First-principles data

Compound; Space group; Functional; Result; measured
Hf3N2; P-3m1; r2SCAN meta-GGA; "ratio of absorption cross-section to particle volume for a small sphere suspended in water at wavelengths of 400 to 700 nm 17 μm²/μm³; ratio of absorption cross-section to particle volume for a small sphere suspended in water at wavelengths of 700 to 1350 nm 5.5 μm²/μm³"; -
CdCr2SeS3; Imm2; r²SCAN + SOC; "magnetocrystalline anisotropy constant 0.0074 MJ/m³; anisotropy energy E_ani 0.0033 meV per magnetic atom; μ₀M_spin 0.50 T"; -
Hf2SnP; P63/mmc; r2SCAN meta-GGA; "n(Hf 5d) per atom summed over filled states 3.2; occupied Hf 5d band center relative to the Fermi level -2.99 eV; n(Sn 5s) per atom summed over filled states 1.4; occupied Sn 5s band center relative to the Fermi level -7.76 eV; n(Sn 5p) per atom summed over filled states 2.8; occupied Sn 5p band center relative to the Fermi level -2.76 eV"; -
C4H5FO2; P21/c, #14; r²SCAN+rVV10; "average Bader charge of C 0.54 e; average Bader charge of H 0.19 e; average Bader charge of O -1.22 e; average Bader charge of F -0.68 e"; -
Sc4AuC3; P63/mmc, #194; r2SCAN meta-GGA; "Drude plasma frequency 2.66 eV; √⟨v_F²⟩ 3.70 ×10⁵ m/s; bulk resistivity × electron mean free path 26.6 ×10⁻¹⁶ Ω m²; minimum plasma frequency 1.31 eV; ħω_p (max) 3.12 eV; product of resistivity and electron mean free path along the most favourable axis 19.3 ×10⁻¹⁶ Ω m²"; -
CsMgAlF6; Imma; HSE06 hybrid DFT; "computed smallest direct gap 9.50 eV; computed SOC-corrected band gap 9.34 eV"; -
Pd4GaAs; Pnma, #62; r2SCAN meta-GGA; "d_NN(Pd–Ga) 2.47 Å; d_NN(Pd–As) 2.49 Å"; -
Ti3Nb3Sn2; R32, #155; r2SCAN meta-GGA; "site-resolved magnetic moment (Ti) 0.34 Bohr magnetons; site-resolved magnetic moment (Nb) 0.04 Bohr magnetons"; -
KNa2VBr6; R3; r²SCAN+U+rVV10; site-resolved magnetic moment (V) 1.86 Bohr magnetons; -
YRhGa4Al; P4/mmm, #123; r2SCAN meta-GGA; "ratio of absorption cross-section to particle volume for a small sphere suspended in water at wavelengths of 400 to 700 nm 14 μm²/μm³; ratio of absorption cross-section to particle volume for a small sphere suspended in water at wavelengths of 700 to 1350 nm 5.3 μm²/μm³"; -
V5Cr4Rh; P4/mmm; r2SCAN meta-GGA; "saturation magnetisation μ_0M_s 0.11 T; P(E_F) -70 %"; -
Sr2Ni3AgSb4; P-4m2, #115; r2SCAN meta-GGA; "n(Sb 5p) per atom summed over filled states 4.0; occupied Sb 5p band center relative to the Fermi level -3.29 eV"; -
NaTl2InF6; Fm-3m, #225; r2SCAN meta-GGA; "mean Bader atomic volume of sodium 7.6 Å³; mean Bader atomic volume of thallium 27.6 Å³; mean Bader atomic volume of indium 10.7 Å³; mean Bader atomic volume of fluorine 14.7 Å³"; -
TiGeSi; Cmcm, #63; r2SCAN meta-GGA; "CIE L* 77; redness (a*) 1; b* 0.00; colour coordinate C* (CIELAB) 1"; -
Bi3Te2Cl10; P-1; r²SCAN+rVV10; "effective mass of holes in the b direction 3.5 mₑ; hole effective mass at 11° from the normal to the ab plane 14 mₑ; effective mass of holes at 11° to the a-axis 22 mₑ"; -
CsKCdCl4; P21/m, #11; r²SCAN+rVV10; "size of the K NMR quadrupolar coupling C_Q 1.52 MHz; highest zero-field quadrupole resonance frequency of the K nuclei 0.817 MHz; V_zz(Cd) 3.23 ×10²¹ V/m²; quadrupole asymmetry parameter for cadmium 0.62"; -
CaZr2Zn3; P4/mmm, #123; r2SCAN meta-GGA; "Drude plasma frequency 2.73 eV; √⟨v_F²⟩ 4.13 ×10⁵ m/s; bulk resistivity × electron mean free path 28.6 ×10⁻¹⁶ Ω m²; minimum plasma frequency 1.83 eV; ħω_p (max) 3.08 eV; product of resistivity and electron mean free path along the most favourable axis 22.9 ×10⁻¹⁶ Ω m²"; -
CrNi2Pt3; Cmmm, #65; r2SCAN meta-GGA; "(ρλ)_max (worst transport axis) 24.2 ×10⁻¹⁶ Ω m²; spin polarisation of the current 7 %"; -
Na2TlAgF6; R3, #146; r2SCAN meta-GGA; "effective mass of conduction electrons within the a–b plane 0.64 mₑ; electron effective mass along the c axis 0.61 mₑ"; -
CeCuOS; P4/nmm, #129; r2SCAN meta-GGA; V/N 16 Å3/atom; volume 16.06 Å³/atom (diffraction)
BaSr2MnO5; I4/mcm; r²SCAN+U; electron effective mass m* 43.00 mₑ; -
Tl2CaNpS4; P2/m, #10; r²SCAN+rVV10; "hole effective mass at 9° from the normal to the ab plane 0.35 mₑ; effective mass of holes in the b direction 0.75 mₑ; effective mass of holes at 9° to the a-axis 1.1 mₑ"; -
Nb3OBr7; P3m1, #156; r²SCAN+rVV10 shifted to the HSE06 gap; "ordinary-ray index of refraction at a wavelength of 589 nm 2.60; RI at 589 nm (along c) 2.32"; -
W2SeS3; Pm, #6; r²SCAN+rVV10; "11 component of the elastic stiffness tensor in Voigt notation 241 GPa; 12 component of the elastic stiffness tensor in Voigt notation 54.6 GPa; 13 component of the elastic stiffness tensor in Voigt notation 12.8 GPa; 22 component of the elastic stiffness tensor in Voigt notation 242 GPa; 23 component of the elastic stiffness tensor in Voigt notation 12.4 GPa; 33 component of the elastic stiffness tensor in Voigt notation 43.8 GPa"; -
MnGa2Te3S; P1; r²SCAN+rVV10; "electron effective mass m_n* (density of states) 0.60 mₑ; effective density of states at the conduction band edge at room temperature 1.2e+19 cm^-3; energy separation to the next conduction band of the same spin 0.07 eV; effective mass (holes) 1.3 mₑ; valence band DOS mass 3.3 mₑ; valence-band effective DOS at room temperature 1.5e+20 cm^-3"; -
Sc4CuZn; P4/mmm; r2SCAN meta-GGA; "bandwidth of hyperbolic dispersion 0.00 eV; interband ε_2 averaged over 800–2500 nm 31"; -
ZrNi; Pnma, #62; r2SCAN meta-GGA; V/N 17 Å3/atom; ZrNi (Cmcm): volume 16.65 Å³/atom (diffraction)
Cu2GaBS4; I-4, #82; r2SCAN meta-GGA; bulk modulus K 101 GPa; -
LaPd3P2; C2/m, #12; r2SCAN meta-GGA; V/N 17 Å3/atom; -
CaY2InO; P4/mmm; r2SCAN meta-GGA; "bandwidth of hyperbolic dispersion 0.07 eV; interband ε_2 averaged over 800–2500 nm 12"; -
Sr2Pd4Ga3Ge; P-4m2, #115; r2SCAN meta-GGA; "bandwidth of hyperbolic dispersion 0.00 eV; interband ε_2 averaged over 800–2500 nm 45"; -
CrRh6Zn5; Cmmm; r2SCAN meta-GGA; site-resolved magnetic moment (Cr) 2.57 Bohr magnetons; -